1. Te₂S₅ (P2/c): r2SCAN+rVV10 average volume per atom 27.4 Å^3/atom
2. ytterbium molybdenum nitride (Yb₂MoN₄) (P2₁/c): r2SCAN meta-GGA average volume per atom 13.5 Å^3/atom
3. phosphorus (C2/m): r2SCAN+rVV10 average volume per atom 17.8 Å^3/atom [lab value: P (Cmce): volume = 19.03 Å³/atom (293 K, diffraction)]
4. silver selenide (Pnma): r2SCAN+rVV10 average volume per atom 19.2 Å^3/atom [lab value: Ag2Se (P212121): volume = 19.86 Å³/atom (290 K, diffraction)]
5. chromium zinc germanide (Cr₂ZnGe) (Fm3̄m): r2SCAN meta-GGA average volume per atom 14.6 Å^3/atom
6. MnFeF6 (P2/c): r2SCAN+U average volume per atom 12.6 Å^3/atom
7. bismuth ruthenium oxide (Bi₂RuO₅) (R3̄m): r2SCAN+rVV10 average volume per atom 12.8 Å^3/atom
8. magnesium cobalt antimonide (MgCoSb₆) (C2/m): r2SCAN+rVV10 average volume per atom 26.6 Å^3/atom
9. gallium zirconium oxide (Ga₂ZrO₃) (P3̄): r2SCAN meta-GGA average volume per atom 16.7 Å^3/atom
10. TcOs2Sb6 (Pnnm): r2SCAN meta-GGA average volume per atom 21.9 Å^3/atom
11. InSnBSe₅ (P3): r2SCAN+rVV10 average volume per atom 23.8 Å^3/atom
12. ordered In₀.₅Al₀.₅N (Pna2₁): HSE06 hybrid DFT average volume per atom 12.6 Å^3/atom
13. manganese fluoride (Mn₂F₅) (Cmmm): r2SCAN+U average volume per atom 14.7 Å^3/atom
14. cobalt molybdenum fluoride (CoMoF₅) (I4̄): r2SCAN+U average volume per atom 14.3 Å^3/atom
15. sodium lithium mercury oxide (NaLiHgO₂) (Cccm): r2SCAN meta-GGA average volume per atom 17.1 Å^3/atom
16. zirconium germanide (ZrGe₇) (Pmma): r2SCAN meta-GGA average volume per atom 20.8 Å^3/atom
17. lithium tantalum oxide (Li₂TaO₃) (C2): r2SCAN meta-GGA average volume per atom 9.2 Å^3/atom
18. VCrRu₂ intermetallic (Fm3̄m): r2SCAN meta-GGA average volume per atom 13.4 Å^3/atom
19. silver zinc tin sulfide (Ag₂ZnSnS₃) (C2/c): r2SCAN+rVV10 average volume per atom 22.1 Å^3/atom
20. gallium germanide (Ga₅Ge₂) (C2/m): r2SCAN meta-GGA average volume per atom 23.3 Å^3/atom
21. calcium hafnium oxide (Ca₃HfO₅) (P1̄): r2SCAN meta-GGA average volume per atom 13.3 Å^3/atom
22. Zr₂O₄(CO₂) (R3̄m): r2SCAN+rVV10 average volume per atom 13.4 Å^3/atom
23. CuZrSbO₅ (Pc): r2SCAN+rVV10 average volume per atom 11.5 Å^3/atom
24. lanthanum gallium oxide (La₃GaO₆) (Cmc2₁): r2SCAN meta-GGA average volume per atom 15.8 Å^3/atom
25. niobium germanide (Nb₇Ge) (P2₁/m): r2SCAN meta-GGA average volume per atom 17.8 Å^3/atom
26. niobium manganese silicide (Nb₂Mn₃Si) (P6₃/mmc): r2SCAN meta-GGA average volume per atom 13.7 Å^3/atom
27. Al3B (P-6m2): r2SCAN meta-GGA average volume per atom 13.4 Å^3/atom
28. BaMoO3F2 (P-1): HSE06 hybrid DFT average volume per atom 16.4 Å^3/atom
29. sodium molybdenum selenide (Na₄MoSe₅) (P1̄): r2SCAN meta-GGA average volume per atom 27.8 Å^3/atom
30. MgZn2Be2Te5 (P-4m2): r2SCAN+rVV10 average volume per atom 26.7 Å^3/atom
31. YBiSnO6 (I4mm): r2SCAN+rVV10 average volume per atom 11.9 Å^3/atom
32. lanthanum copper molybdenum oxide (La₄Cu₃MoO₁₂) (P6₃/mmc): r2SCAN+U average volume per atom 15.0 Å^3/atom [lab value: La4Cu3MoO12 (Pm): volume = 14.90 Å³/atom (153 K, diffraction)]